{"formula": "cesium barium telluride (Cs2BaTe2)", "sg": "Ibam", "xc": "PET-OMAD-S+D3(BJ) (machine-learned potential)", "cell volume per atom [Å³ per atom]": 51.1}
{"formula": "intermetallic Ni4Ag", "sg": "I4/m", "xc": "SOGGA", "cell volume per atom [Å³ per atom]": 11.5}
{"formula": "intermetallic Mn2Co3PtNi2", "sg": "Pmm2", "xc": "HSE", "remark": "doubtful: it relaxed to a cell whose proportions differ from the given one's by over 8%", "cell volume per atom [Å³ per atom]": 13.3}
{"formula": "C4H4GaI3N2", "sg": "P-1", "case": "at 6 GPa", "xc": "LDA", "cell volume per atom [Å³ per atom]": 14.2, "lab value": "C4H4GaI3N2 (P-1) at ambient pressure: volume 19.56 Å³/atom (123 K, diffraction)"}